Computed values

Within LDA, IrCo$_{3}$ in P$\bar{6}$m2, hexagonal (+1% biaxial strain parallel to (0001)) is found to have an average DOS within approximately ±0.2 eV of the Fermi level of 1.371 states/eV per atom, an average Fermi velocity of 2.554 10⁵ m/s, a degree of spin polarisation around E$_{F}$ of 7.01 % and a maximum site-projected spin moment of 1.611 Bohr magnetons. In the lab, ZrCo2 (Fd-3m) shows a density of 8.46 g/cm³ and a = 6.94 Å (MgCu2 type). ZrCo$_{2}$ in Fd$\bar{3}$m, cubic was studied in GGA-PBEsol, where its mass per unit volume equals 8.841 g/cc, its mean distance to the closest neighbouring atom equals 2.542 Å, its lattice parameter along the a axis equals 6.798 Å and its avg. NN distance at the Zr site (16 neighbors) equals 2.850 Å. MgGa$_{2}$SiO$_{6}$ in P$\bar{6}$m2, hexagonal (P = 1.5 GPa) was studied in HSE03, where its computed band gap E$_{g}$ equals 1.68 eV. Ru3Ni in Immm (on the lattice of Ru3Al) was studied in GGA-PBEsol, where its average DOS within approximately ±0.2 eV of the Fermi level equals 1.245 states/eV per atom and its average Fermi velocity equals 3.012 10⁵ m/s. Measurements on NaBiO3 (R-3) find a volume of 14.30 Å³/atom (diffraction). ilmenite-type sodium metabismuthate was studied in PBE+D3, where its cell volume per atom equals 15.1 Å3/atom. As measured, Ni (Fm-3m) has a band gap of 0 eV (a metal, no gap). hcp Ni in P63/mmc (no spin) was studied in vdW-DF-cx, where its computed band gap E$_{g}$ equals 0.00 eV. In experiments on SnO2 (tetragonal, P42/mnm), the formation enthalpy is -577.6 kJ/mol (298.15 K). SnO2 in P6422 was studied in GGA-PBE (remark: doubtful: it includes the strain energy of another functional's geometry), where its formation energy equals -1.26 eV atom⁻¹. Measurements on unstrained NiTa2 (I4/mcm) find a volume of 15.55 Å³/atom (diffraction). Within GGA-PBEsol, NiTa2 in Fm-3m (+0.8% uniaxial strain along [001]) is found to have a cell volume per atom of 17.0 Å3/atom. YSc$_{2}$InN$_{4}$ in R3m, rhombohedral was studied in GGA-PBE, where its formation energy equals -1.27 eV atom⁻¹. Sc$_{2}$TiSiO$_{7}$ in Cm, monoclinic (-2.4% biaxial strain parallel to (001)) was studied in GGA-PBE, where its cell volume per atom equals 12.3 Å3/atom. GaAl2P2As in P3m1 was studied in GGA-PBEsol, where its formation energy equals -0.47 eV atom⁻¹. Within MACE-MPA-0 (machine-learned potential), Ta3CB2 in Amm2 is found to have an isotropic shear modulus μ (Hill approximation) of 100.2 GPa, a polycrystalline Young's modulus (Hill) of 260.1 GPa, a ν$_{VRH}$ of 0.298, a speed of sound (longitudinal, polycrystalline) of 5.098 km/s, a polycrystalline transverse sound velocity of 2.733 km/s and a Debye temperature from elastic constants of 398.0 K. Within GGA-PBE, Fe$_{2}$Ni in P$\bar{3}$m1, trigonal (+2% biaxial strain parallel to (0001)) is found to have a cell volume per atom of 11.8 Å3/atom. SnS$_{2}$ (stannic sulfide) in Fd$\bar{3}$m, cubic was studied in optB88-vdW, where its cell volume per atom equals 23.9 Å3/atom. La2Sn2O7 in Fd-3m (-1.5% biaxial strain in the (001) plane) was studied in GGA-PBEsol, where its mass per unit volume equals 6.919 g/cc, its mean distance to the closest neighbouring atom equals 2.136 Å, its smallest first-neighbour distance of lanthanum equals 2.304 Å, its longest center-to-vertex distance in the La coordination polyhedron equals 2.605 Å and its strain along the (001) plane normal equals 1.345 %. scheelite-type silver pertechnetate in I4$_{1}$/a, tetragonal (uniaxial strain ∥ [001]: +3%) was studied in r2SCAN+SOC, where its computed lowest direct bandgap equals 1.798 eV. When Ir (Fm-3m) is measured, the bulk modulus is 355 GPa (fcc). face-centered cubic iridium was studied in GGA-PBEsol, where its bulk modulus K equals 388 GPa. MnCu$_{2}$Nb$_{2}$O$_{8}$ in C2/c, monoclinic was studied in PBE+U, where its lattice parameter along the a axis equals 20.43 Å, its cell length b equals 5.802 Å, its cell parameter along the c axis equals 5.412 Å and its conventional unit cell angle β equals 102.1 degrees. Within MACE-MPA-0 (machine-learned potential), ScTaReZn in F-43m is found to have a bulk modulus K of 171 GPa. A sheet of BiInSe$_{3}$ was studied in HSE (remark: doubtful), where its ionisation energy equals 6.20 eV. Within MACE-MPA-0+D3(BJ) (machine-learned potential), BaPbZr$_{2}$O$_{6}$ in Amm2, orthorhombic is found to have an isotropic shear modulus μ (Hill approximation) of 70.57 GPa and a polycrystalline Young's modulus (Hill) of 181.3 GPa. Zr2TiMoN4 in I-4m2 was studied in GGA-PBEsol (remark: without LO-TO splitting), where its ω$_{max}$(Γ) equals 576 1/cm. BaSnS$_{2}$ in P2$_{1}$/c, monoclinic was studied in GGA-PBEsol (remark: without LO-TO splitting), where its ω$_{max}$(Γ) equals 276 1/cm. Within LDA (VWN), LaMnCo in Imma, orthorhombic (+1.5% biaxial strain parallel to (001)) is found to have a total magnetic moment per atom of 1.03 μB per atom. ScGaN2 in P2/m was studied in GGA-PBEsol, where its avg. NN distance at the Ga site (6 neighbors) equals 2.166 Å. Within GGA-PBEsol, half-Heusler MnPtSn in F-43m (remark: without LO-TO splitting) is found to have an ω$_{max}$(Γ) of 180 1/cm. Within PET-OMat-S (machine-learned potential), HgZnSSe in R3m (+3% biaxial strain in the (0001) plane) is found to have a total energy per atom referenced to zero strain of 13.03 meV/atom and a direction-averaged in-plane stress σ$_{ip}$ (positive for tension) of 2.641 GPa. A sheet of ZrSn2S6 (-1% biaxial strain in its plane) was studied in GGA-PBEsol, where its EA equals 5.73 eV. Within GGA-PBEsol, LiMg$_{2}$ in P$\bar{3}$m1, trigonal (uniaxial strain ∥ [11$\bar{2}$0]: +2.25%) is found to have a cell volume per atom of 21.7 Å3/atom. When SnTe (cubic, Fm-3m) is measured, the bulk modulus is 43.3 GPa (single crystal, 250 K, from single-crystal elastic constants). SnTe (stannous telluride) in Pnma, orthorhombic was studied in LDA, where its bulk modulus K equals 31 GPa. Experiment gives unstrained SiO2 (P42/mnm) an optical gap of 8.75 eV (single crystal, 290 K, optical absorption threshold). beta-quartz silicon(IV) oxide (uniaxial strain ∥ [1$\bar{1}$00]: -1.2%) was studied in HSE06@PBE, where its computed lowest direct bandgap equals 7.552 eV. Li2TaNbO6 in R-3 (+1.5% biaxial strain in the (0001) plane) was studied in HSE06@PBE, where its computed band gap E$_{g}$ equals 4.67 eV.